In3NAsSb in Cm by r2SCAN meta-GGA → density of states within about 0.4 eV of the Fermi level 0.170 states/eV per atom, energy relative to the Cm order with 33% unlike pairs -0.991 meV/atom
Ti3Te4 in P63/m, on the lattice of Sb3Te4 by r2SCAN+SOC → density of states within about 0.4 eV of the Fermi level 1.163 states/eV per atom
GaU in Cmmm, started as Cmcm by PBEsol+SOC (remark: doubtful) → density of states within about 0.4 eV of the Fermi level 2.030 states/eV per atom, largest spin moment on one atom 0.668 μB, largest orbital moment on one atom, in size 0.330 μB, energy relative to the Cmmm structure 2.93 meV/atom
AlAuF5 in P4/n by DFT-LDA (remark: doubtful: differences from other cells or methods may come from unequal k-meshes, smearings or other settings) → density of states within about 0.4 eV of the Fermi level 0.273 states/eV per atom
Zr8C4O in P-4m2 by DFT-LDA → density of states within about 0.4 eV of the Fermi level 0.553 states/eV per atom
Al6Eu2CaGe6 in P-31m, -4.5% biaxial strain in the (0001) plane by DFT (PBEsol) → density of states within about 0.4 eV of the Fermi level 0.918 states/eV per atom, spin polarisation near the Fermi level 86.38 %, largest spin moment on one atom 6.527 μB, energy relative to the unstrained cell 45.08 meV/atom, mean in-plane stress, positive in tension -8.061 GPa
NbTi2VO8 in Cmm2, on the lattice of VHf2NbO8 by optB88-vdW → density of states within about 0.4 eV of the Fermi level 0.324 states/eV per atom, spin polarisation near the Fermi level 96.19 %, largest spin moment on one atom 1.706 μB
CoKF3 in P4/mmm by optB86b-vdW → density of states within about 0.4 eV of the Fermi level 0.706 states/eV per atom, largest spin moment on one atom 2.640 μB [experiment: ordered moment 3.33 μB (powder, for Co, neutron diffraction)]
GaInB2P4 in C2, Amm2 order by WC → density of states within about 0.4 eV of the Fermi level 0.039 states/eV per atom
Cu16Rh4TiTa3 in P-43m, at 4 GPa by r2SCAN meta-GGA → density of states within about 0.4 eV of the Fermi level 0.443 states/eV per atom
NiTiHf in Pnma by DFT (PBEsol) (remark: doubtful: the average over energy may be far from the value at the Fermi level itself, and can even change the other way) → density of states within about 0.4 eV of the Fermi level 0.986 states/eV per atom
Ti2SiMoC4 in P3m1, -2% biaxial strain in the (0001) plane by DFT (PBEsol) → density of states within about 0.4 eV of the Fermi level 0.368 states/eV per atom, energy relative to the unstrained cell 9.839 meV/atom, mean in-plane stress, positive in tension -6.638 GPa